Calculated properties

Task: estimate the HSE06 result for tristrontium diarsenide (0001) (space group P-3m1) (thickness t = 20.2 Å).
Answer: VBM depth below vacuum 3.27 eV

Q: What does r²SCAN give for CuSb2Yb (101) (space group P4/nmm) (thickness t = 11.7 Å) (remark: doubtful)?
A: The density of states within about 0.2 eV of the Fermi energy is 1.411 states/eV per atom.

Task: estimate the HISS result for Zr6N6Te2S (space group P-31m).
Answer: volume 15.8 A^3/atom

Q: What does SCAN give for Bi2Ca15Sr3Te16 (space group P1) (far configuration) (remark: doubtful: the moment doesn't fit the electron count, so bands are partly filled on this k-mesh)?
A: The calculated widest band gap in the vicinity of the Fermi level is 1.322 eV and the calculated energy gap between occupied and unoccupied states is 0.000 eV.

Task: estimate the MS1 result for InIrNb (10-10) (space group P-62m) (thickness t = 20.0 Å).
Answer: work function φ 4.39 eV

Task: estimate the HSE06 result for the (110) surface of HfO2 (space group C2/m) (8.9 Å film).
Answer: calculated minimum direct band gap 6.221 eV
In experiments on bulk HfO2 (monoclinic, P21/c), the smallest direct gap is 5.61 eV (powder, 300 K, diffuse reflectance).

Task: estimate the HSE06 result for Sn on the Bi site in Ag4BiSb (space group F-43m) (1 out of 4) (remark: doubtful: it includes the strain energy of another functional's geometry).
Answer: substitutional energy -0.04 eV

Q: What does PBEsol give for ClN2Sr2 (010) (space group C2/c) (thickness t = 6.1 Å)?
A: The γ_surf is 0.69 J/m².

Q: What does TPSS give for Sb on the W site in S2Se2TaW (space group P3m1) (1 out of 4) (remark: doubtful: it includes the strain energy of another functional's geometry)?
A: The substitutional energy is 3.87 eV.

Task: estimate the mBEEF result for Mg on the Si site in zircon-type ZrSiO4 (1 out of 6).
Answer: substitutional energy 7.51 eV

Q: What does HSE06 give for CScSeY (11-20) (space group R3m) (thickness t = 8.9 Å)?
A: The calculated bandgap is 1.25 eV.

Q: What does PBEsol give for Au3BiMg2 (space group P4/mmm)?
A: The E_form is -0.38 eV per atom.

Task: estimate the HSE06 result for Sr substituting for Cs in CsCaHF2 (space group P4/mmm) (1 in 8) (remark: doubtful: it includes the strain energy of another functional's geometry).
Answer: substitutional energy 2.03 eV

Task: estimate the r2SCAN+SOC result for Ba3Pd2Zn4 (110) (space group C2/m) (thickness t = 8.3 Å).
Answer: γ_surf 0.69 J/m²

Q: What does LDA give for BiCaMg (space group I4/mmm)?
A: The density of states within about 0.2 eV of the Fermi energy is 0.237 states/eV per atom.

Q: What does r2SCAN-L give for Cs2F4Hg (001) (space group I4/mmm) (thickness t = 14.2 Å)?
A: The VBM depth below vacuum is 4.87 eV.

Task: estimate the r²SCAN result for Ca3MgHg4As4 (space group P1).
Answer: volume 25.4 A^3/atom

Task: estimate the PBEsol result for the (100) surface of Pt2Cu13 (space group P-1) (10.6 Å film).
Answer: work function φ 4.65 eV

Q: What does vdW-DF-cx give for Mo on the Te site (site 3 of 5) in In7Te10 (space group R32) (1 out of 20)?
A: The total magnetic moment per cell is 4 μB and the highest spin magnetic moment among all atomic sites is 3.763 μB.

Q: What does r2SCAN+SOC give for Ca substituting for Mg (site 3 of 3) in Mg9In4 (space group I4/m) (1 in 27) (remark: doubtful: it includes the strain energy of another functional's geometry)?
A: The substitutional energy is -0.29 eV.

Task: estimate the WC result for Nb2Si2W (100) (space group P4/mbm) (thickness t = 9.8 Å).
Answer: density of states within about 0.2 eV of the Fermi energy 0.547 states/eV per atom

Task: estimate the PBEsol result for the (101) surface of Mg2Sc2Ir4B (space group I4/mmm) (18.7 Å film).
Answer: calculated bandgap 0.00 eV

Q: What does HSEsol give for BaLi2SiTe4 (space group I-42m)?
A: The calculated minimum direct band gap is 1.345 eV and the hole effective mass (harmonic mean over directions) is 0.495 m_e.

Task: estimate the PBEsol result for As2FeHfZr5 (space group Amm2).
Answer: bulk modulus K 137 GPa

Q: What does BEEF-vdW give for the (10-11) surface of Sc4Pt2Ag (space group R-3m) (7.9 Å film)?
A: The work function φ is 3.29 eV.

Task: estimate the LDA result for Cd3Hg2S3Se2 (100) (space group C2) (thickness t = 4.7 Å).
Answer: VBM depth below vacuum 5.86 eV

Task: estimate the LDA result for Ge2La3Ni2 (100) (space group Immm) (thickness t = 10.6 Å).
Answer: calculated bandgap 0.00 eV

Q: What does vdW-DF-C09 give for the (10-10) surface of Mg5Y (space group R32) (6.4 Å film) (remark: doubtful: it includes the strain energy of another functional's geometry)?
A: The γ_surf is 0.91 J/m².

Task: estimate the MS-B86bl result for In on the Zn site in ISbZn (space group C2/c) (1 out of 10) (remark: doubtful: the k-mesh, or the interpolation on it, may be too coarse).
Answer: calculated widest band gap in the vicinity of the Fermi level 0.553 eV

Task: estimate the WC result for Mn on the Al site in aluminium diboride (space group P6/mmm) (1 out of 24).
Answer: density of states within about 0.4 eV of the Fermi energy 0.140 states/eV per atom, spin polarization near the Fermi level 4.81 %, total magnetic moment per cell 2.091 μB and highest spin magnetic moment among all atomic sites 1.945 μB

Q: What does r²SCAN give for a neutral vanadium vacancy (site 2 of 2) in RuSi2V5 (space group P-4m2) (cell size N_atoms = 32)?
A: The average nearest-neighbor outward relaxation at the defect site is 0.001 angstrom and the maximum displacement of a host atom from its unrelaxed position is 0.140 angstrom.

Task: estimate the BEEF-vdW result for As on the In site in CsCl-type InPd (1 out of 16).
Answer: density of states within about 0.4 eV of the Fermi energy 0.339 states/eV per atom